- Ge6Hf4Ni7 (space group Im-3m, #229), +3% biaxial strain in the (001) plane: SevenNet-0 (machine-learned potential) cell volume per atom 14.8 Å³/atom
- HgZnSeTe (space group Pmm2): DFT-PBEsol cell volume per atom 28.3 Å³/atom
- spinel Ni2O4Zn: DFT (LDA) cell volume per atom 9.4 Å³/atom
- FePtSb (space group P-62m, #189): MACE-MPA-0 (machine-learned potential) cell volume per atom 17.1 Å³/atom
- In3GaN4 (space group P-43m), +1.2% biaxial strain in the (110) plane: DFT-PBEsol cell volume per atom 14.6 Å³/atom
- Fe2Ni5 (space group R-3m, #166), +0.75% biaxial strain in the (11-20) plane: EAM (force field) cell volume per atom 11.0 Å³/atom
- O4VW (space group Cmmm, #65): vdW-DF2 cell volume per atom 11.4 Å³/atom
- Ga2LaNi (space group Cmmm, #65), +3.6% uniaxial strain along [010]: PET-OMat-S (machine-learned potential) cell volume per atom 20.3 Å³/atom
- Pb3ZrSn2O9 (space group P4/mmm): rSCAN (remark: doubtful: the cell isn't fully relaxed) cell volume per atom 13.7 Å³/atom
- Ba2O6SnTa (space group P4/mmm, #123): MACE-MPA-0 (machine-learned potential) cell volume per atom 15.3 Å³/atom
- antimony(III) telluride (space group R-3m, #166), +1.5% uniaxial strain along [11-20]: DFT (LDA) cell volume per atom 31.5 Å³/atom [experimental value: unstrained Sb2Te3 (R-3m): volume 31.97 Å³/atom (302 K, diffraction)]
- nickel (space group Im-3m, #229): DFT (LDA) cell volume per atom 10.0 Å³/atom [experimental value: Ni (Fm-3m): volume 10.94 Å³/atom (293 K, diffraction)]
- AlBiLa2O6 (space group P-6m2, #187): SCAN cell volume per atom 15.7 Å³/atom
- B2NSb (space group P-6m2, #187): vdW-DF cell volume per atom 18.0 Å³/atom
- nickel disilicide (space group I4/mmm, #139): DFT-PBEsol cell volume per atom 12.5 Å³/atom [experimental value: NiSi2 (Fm-3m): volume 13.17 Å³/atom (diffraction)]
- AlHfN3Ti3 (space group P-6m2, #187): DFT-PBEsol cell volume per atom 11.7 Å³/atom
- GdIn (space group Pm-3m, #221): PET-OMat-S (machine-learned potential) cell volume per atom 27.5 Å³/atom [experimental value: volume 28.09 Å³/atom (diffraction)]
- B2 LiMg (space group Pm-3m, #221): r2SCAN+rVV10 cell volume per atom 20.0 Å³/atom
- Li3CrGe2 (space group C2/c): DFT-PBE cell volume per atom 15.2 Å³/atom
- Fe8Ni3Pt (space group P-3m1, #164): DFT-r2SCAN cell volume per atom 12.3 Å³/atom
- C5HfSi5Sn (space group P3m1, #156): DFT-PBEsol cell volume per atom 12.9 Å³/atom
- CaCuO12V4 (space group P-1, #2), -1.5% biaxial strain in the (001) plane: PET-OMat-S (machine-learned potential) cell volume per atom 13.8 Å³/atom
- CuInSSe (space group R3m, #160): PET-OMat-S (machine-learned potential) cell volume per atom 19.3 Å³/atom
- orthorhombic platinum silicide: DFT-PBE cell volume per atom 15.4 Å³/atom [experimental value: volume 14.95 Å³/atom (diffraction)]